First-principles data

[MACE-MPA-0 (machine-learned potential)] A15 Nb3Ir, +1% biaxial strain in the (001) plane: volume = 17.6 Å³ per atom [measured: unstrained Nb3Ir (Pm-3n): volume 16.89 Å³/atom (diffraction)]
[MACE-MPA-0 (machine-learned potential)] YLu3Ag2O4 (space group #38): volume = 17.8 Å³ per atom
[r2SCAN+rVV10] NbRuSi (space group #187): volume = 14.7 Å³ per atom
[PET-OMAD-S (machine-learned potential)] VRh3 (space group Pm-3m): volume = 13.2 Å³ per atom [measured: volume 13.66 Å³/atom (diffraction)]
[LDA] InGa2Al3Sb6 (space group #156), at 4 GPa: volume = 27.6 Å³ per atom
[HSE12s] La2Ag2O5 (space group C2/m), at 2 GPa: volume = 14.8 Å³ per atom
[PBEsol] Ti2Ta2N3 (space group #139): volume = 11.1 Å³ per atom
[HSE06] CaNi3Al2 (space group P6/mmm): volume = 15.0 Å³ per atom
[PBEsol] NiPt3Al8 (space group #221): volume = 16.5 Å³ per atom
[mBEEF] Mn2SiMoC4 (space group #156): volume = 11.5 Å³ per atom
[PET-OMAD-S (machine-learned potential)] In2Al3PAs4 (space group #119), at 6 GPa: volume = 22.5 Å³ per atom
[PBEsol] KCdSb (space group #194): volume = 33.6 Å³ per atom
[rev-vdW-DF2] CsNaLiTaS4 (space group #82): volume = 27.9 Å³ per atom
[PBEsol] Ba3SrCl4Br4 (space group #107): volume = 32.9 Å³ per atom
[LDA] BiInSb2Te6 (space group #8): volume = 31.4 Å³ per atom
[HSE06] Pd2AuSn2 (space group #156): volume = 19.4 Å³ per atom
[HSE06] Au2Cd3 (space group #164): volume = 21.5 Å³ per atom
[MACE-MPA-0 (machine-learned potential)] Sr2ZnO2I2 (space group #12): volume = 25.3 Å³ per atom
[rev-vdW-DF2] BaSr2Mg (space group #225): volume = 44.8 Å³ per atom
[PBEsol] HgZn4S5 (space group #119): volume = 20.3 Å³ per atom
[PBEsol+D3(BJ)] NaCaCdAs (space group #216): volume = 22.1 Å³ per atom
[r2SCAN] Cd3Hg2Te5 (space group #160): volume = 35.4 Å³ per atom
[r2SCAN] Ti4GaSiC2 (space group #187): volume = 13.2 Å³ per atom
[HSE06] Ta4Mo3 (space group #191): volume = 17.3 Å³ per atom